First-principles data

| compound | symmetry | system | theory | remark | result | experimental value |
|---|---|---|---|---|---|---|
| Sr$_2$SnO$_4$ | #64 | ε$_{biax}$ = -1% in the (100) plane | HSE06 | - | calculated minimum direct energy gap 4.931 eV; total energy per atom referenced to zero strain 2.379 meV atom⁻¹; ⟨σ$_∥$⟩ (tension positive) -2.601 GPa | unstrained Sr2SnO4 (Cmce): optical gap 4.6 eV (roughly, at an unstated temperature, by optical absorption) |
| LaScCS | #160 | - | optB88-vdW | doubtful: the gap is so narrow that the bands may be inverted | conduction-band effective mass 0.44 m0 | - |
| MoPt2-type WPt$_2$ | - | at p = 12 GPa | rev-vdW-DF2 | without LO-TO splitting | highest-frequency Γ mode without LO–TO splitting 203 cm^-1 | - |
| KHI$_2$ | #140 | - | PBEsol+D3(BJ) | without LO-TO splitting | highest-frequency Γ mode without LO–TO splitting 1072 cm^-1 | - |
| ordered Cs$_{0.4}$Li$_{0.6}$I | #12 | - | r2SCAN | without LO-TO splitting | highest-frequency Γ mode without LO–TO splitting 301 cm^-1 | - |
| Ca2Mg4SSe5 | P-1 | - | r2SCAN | - | hole effective mass (harmonic mean over directions) 0.460 m0; highest Gamma-point phonon wavenumber of the calculated cell 310.4 cm^-1; ΔE$_{mix}$ vs. C2/m Mg$_6$SSe$_5$ and C2/m Ca$_6$SSe$_5$ 29.38 meV atom⁻¹ | - |
| Al4P2AsSb | P3m1 | - | PET-OMat-S (machine-learned potential) | - | lowest optical phonon frequency at Γ (imaginary shown as negative) 49.96 cm^-1; directionally averaged lattice thermal conductivity κ$_L$ at 300 K 24.20 W/(m K); lattice thermal conductivity perpendicular to the c axis at 300 K 29.51 W/(m K); c-axis lattice thermal conductivity at 300 K 13.56 W/(m K); average lattice thermal conductivity of the isotopically pure crystal at 300 K 24.36 W/(m K) | - |
| GaGeTe | C2/m | +1.5% uniaxial strain along [100] | r2SCAN+rVV10 | - | total energy per atom referenced to zero strain 1.719 meV atom⁻¹; longitudinal stress in uniaxial tension (+) or compression (−) 1.324 GPa | - |
| Ti$_2$TaZn | #123 | - | PBEsol | without LO-TO splitting | highest-frequency Γ mode without LO–TO splitting 247 cm^-1 | - |
| V8Ir | I4/mmm | - | r2SCAN | - | mean atomic volume 13 Å3/atom | - |
| NbCo$_2$Cu | #225 | biaxially strained by +1.5% in the (001) plane, cell otherwise fixed | LDA | - | calculated bandgap 0.0 eV | - |
| TiAuIn$_2$ | #123 | uniaxial strain ε = -1.2% along [001] | r2SCAN | - | lowest optical phonon frequency at Γ (imaginary shown as negative) 56.22 cm^-1 | - |